Calculated properties

1. YLaAl4 (F-43m), on the lattice of YScAl4: PBEsol (remark: without LO-TO splitting) highest phonon wavenumber at q = 0 (without LO–TO splitting) 430 cm^-1
2. K<sub>2</sub>NaBi (F-43m, no. 216): PBEsol (remark: without LO-TO splitting) highest phonon wavenumber at q = 0 (without LO–TO splitting) 124 cm^-1
3. SrH<sub>4</sub>O<sub>2</sub>BrCl (Cm, no. 8): MACE-MPA-0 (machine-learned potential) (remark: doubtful: it relaxed to a cell whose proportions differ from the given one's by over 8%; without LO-TO splitting) highest phonon wavenumber at q = 0 (without LO–TO splitting) 3481 cm^-1
4. WO<sub>3</sub> (Pm-3m, no. 221), under biaxial strain of +3.6% in the (111) plane: PBEsol (remark: without LO-TO splitting) highest phonon wavenumber at q = 0 (without LO–TO splitting) 573 cm^-1
5. Mg<sub>2</sub>Cd<sub>4</sub>ZnS<sub>7</sub> (R3m, no. 160): PET-MAD-S 1.6+D3(BJ) (machine-learned potential) (remark: without LO-TO splitting) highest phonon wavenumber at q = 0 (without LO–TO splitting) 410 cm^-1
6. HfTaNi4Si4 (Cmmm), at 20 GPa: HSE06 (remark: without LO-TO splitting) highest phonon wavenumber at q = 0 (without LO–TO splitting) 614 cm^-1
7. Ti<sub>2</sub>N (Pnnm, no. 58), in the unit cell of Hf<sub>2</sub>N: SevenNet-0 (machine-learned potential) (remark: without LO-TO splitting) highest phonon wavenumber at q = 0 (without LO–TO splitting) 347 cm^-1
8. α-N (Pa-3, no. 205), at 3 gigapascals: PBEsol+D3(BJ) (remark: without LO-TO splitting) highest phonon wavenumber at q = 0 (without LO–TO splitting) 2368 cm^-1; vs experiment: N2 (Pa-3) at ambient pressure: highest zone-centre phonon 2328 cm⁻¹ (Raman)
9. Sn<sub>3</sub>Ge<sub>2</sub>S<sub>10</sub> (P-3m1, no. 164), in the unit cell of Sn<sub>3</sub>Ge<sub>2</sub>Se<sub>10</sub>: r2SCAN+rVV10 (remark: doubtful: it relaxed to a cell whose proportions differ from the given one's by over 8%; without LO-TO splitting) highest phonon wavenumber at q = 0 (without LO–TO splitting) 344 cm^-1
10. MgAl<sub>2</sub>Se<sub>4</sub> (I-42m, no. 121): PET-OMat-S (machine-learned potential) (remark: without LO-TO splitting) highest phonon wavenumber at q = 0 (without LO–TO splitting) 404 cm^-1
11. SrIrAs (P6<sub>3</sub>/mmc, no. 194): HSE06 (remark: without LO-TO splitting) highest phonon wavenumber at q = 0 (without LO–TO splitting) 244 cm^-1
12. K<sub>2</sub>Li<sub>2</sub>ThO<sub>4</sub> (C2/m, no. 12): r2SCAN (remark: without LO-TO splitting) highest phonon wavenumber at q = 0 (without LO–TO splitting) 570 cm^-1